Computed values

NbWMn₄ (P-3m1, no. 164), +3% biaxial strain in the (0001) plane by DFT (PBEsol) -> strain energy per atom 31.60 meV atom⁻¹, mean in-plane stress σ∥ (positive = tensile) 13.27 GPa
MgCd₂Zn₂O₅ (P1, no. 1), -3% biaxial strain in the (001) plane, other dimensions held by r2SCAN meta-GGA -> mean nearest-neighbour (NN) spacing 1.970 angstrom, smallest first-neighbour distance of zinc 1.917 angstrom, largest Zn–ligand distance in the first coordination shell 1.957 angstrom
PdAu₆Ga (I4/mmm, no. 139) by vdW-DF-C09 -> formation energy per atom -0.1 eV per atom
CdMgSeTe (Pmn2₁, no. 31), on the lattice of HgMgSeTe by SCAN -> directionally averaged hole effective mass (harmonic mean) 0.485 m0
La6CoSn2 (P-62m) by HSE06 hybrid DFT -> N(E) within ~0.2 eV of EF 1.021 states/eV per atom
Na₂CdSnCl₆ (R3, no. 146) by r2SCAN meta-GGA -> C33 40.22 GPa, C44 12.75 GPa, VRH Poisson's ratio 0.351, longitudinal sound velocity vl (polycrystalline) 3.719 km s⁻¹, transverse acoustic velocity vT in polycrystalline form 1.784 km s⁻¹, Debye characteristic temperature from elastic data 201.2 K
BaPbCo₂O₆ (P-6m2, no. 187), spins ferromagnetic by r2SCAN meta-GGA -> cell length a 5.561 angstrom, lattice parameter c 4.693 angstrom, mass density 7.379 g/cm3, mean nearest-neighbour (NN) spacing 2.051 angstrom
Zr₆FeGaSn (P-6, no. 174), -1% biaxial strain in the (0001) plane by PET-OMAD-S (machine-learned potential) -> strain energy per atom 1.466 meV atom⁻¹, mean in-plane stress σ∥ (positive = tensile) -1.113 GPa
TaW₇ (I4/mmm, no. 139) by GFN1-xTB (tight binding) -> lowest optical phonon frequency at Γ (imaginary shown as negative) 125.3 cm^-1
C₂H₁₆B₉N (P2₁, no. 4) by rVV10 -> formation energy per atom -0.1 eV per atom
C12H14Cl2N2O8 (P-1), at 1.5 GPa by DFT-LDA -> theoretical electronic band gap 3.1 eV
MgZr2Mo (P4/mmm) by DFT (PBEsol) -> mean atomic volume 20 Å³/atom
NaBiW₂S₈ (C2/m, no. 12) by PET-MAD-S 1.6 (machine-learned potential) (remark: without LO-TO splitting) -> highest-frequency Γ mode without LO–TO splitting 477 cm^-1
Rb2FeSe2 (Ibam) by r²SCAN+rVV10 (remark: doubtful) -> effective mass of electrons 1.88 m0
FeAlSi₂ (Cmcm, no. 63) by DFT (PBEsol) -> N(E) within ~0.2 eV of EF 0.369 states/eV per atom
Lu₂C (P-3m1, no. 164), on the lattice of Sc2C by DFT (PBEsol) -> C44 -3.74 GPa
CsLiZrF₆ (P312, no. 149), +1.5% biaxial strain in the (0001) plane by GW (G₀W₀@r²SCAN) -> theoretical minimum direct band gap 10.76 eV
Pt₆In (R-3, no. 148) by DFT (PBEsol) (remark: without LO-TO splitting) -> highest-frequency Γ mode without LO–TO splitting 176 cm^-1
chalcopyrite ZnSiP2 (I-42d), -0.8% biaxial strain in the (110) plane by r2SCAN meta-GGA -> directionally averaged hole effective mass (harmonic mean) 0.290 m0, strain energy per atom 1.563 meV atom⁻¹, mean in-plane stress σ∥ (positive = tensile) -1.670 GPa; vs experiment: unstrained ZnSiP2 (I-42d): hole mass 0.4 m_e (300 K, Hall effect)
SrCu₆F₈ (R-3, no. 148) by DFT-LDA -> effective mass of electrons 0.98 m0
h-boron nitride (P6₃/mmc, no. 194) by MS2 -> theoretical electronic band gap 3.9 eV; vs experiment: band gap 6.5 eV (hexagonal, approximate)
YIn₃N₄ (Pm-3m, no. 221) by r2SCAN meta-GGA -> bulk modulus 175 GPa
RhCoZnAl (F-43m, no. 216) by PBEsol+DMFT -> largest long-lived d-shell local moment in the paramagnetic state 0.225 Bohr magnetons, largest instantaneous d-shell magnetic moment 1.369 Bohr magnetons, quasiparticle mass enhancement factor m*/mb 1.447
inverse Heusler Fe2CoSi (F-43m) by HSE12s -> theoretical electronic band gap 0.0 eV
Ti₂IrAl₃ (Cmmm, no. 65) by MACE-MPA-0 (machine-learned potential) -> mean atomic volume 15 Å³/atom
HfPdCu (I4mm, no. 107) by r2SCAN meta-GGA -> C13 116.6 GPa, C33 299.9 GPa, C44 65.02 GPa, VRH Poisson's ratio 0.330, longitudinal sound velocity vl (polycrystalline) 4.510 km s⁻¹, transverse acoustic velocity vT in polycrystalline form 2.271 km s⁻¹
ordered Hf₀.₅Ti₁.₅N (Imma, no. 74) by SevenNet-l3i5 (machine-learned potential) -> formation energy per atom -1.3 eV per atom
A15 V₃Au (Pm-3n, no. 223), +1% uniaxial strain along [001] by CHGNet 0.3.0 (machine-learned potential) -> mean atomic volume 15 Å³/atom; vs experiment: unstrained V3Au (Pm-3m): volume 15.57 Å³/atom (diffraction)
YZnSbO (P4/nmm, no. 129) by MACE-MPA-0 (machine-learned potential) -> mean atomic volume 20 Å³/atom
Zn₄S₂SeTe (P3m1, no. 156), +2% uniaxial strain along [0001], other dimensions held by r2SCAN meta-GGA -> theoretical minimum direct band gap 0.627 eV
Sc₄Pt₂PdLi (R-3m, no. 166) by PET-OMat-S (machine-learned potential) -> lowest optical phonon frequency at Γ (imaginary shown as negative) 63.26 cm^-1
AgH4WNTe4 (I-4) by TPSSh -> theoretical electronic band gap 1.1 eV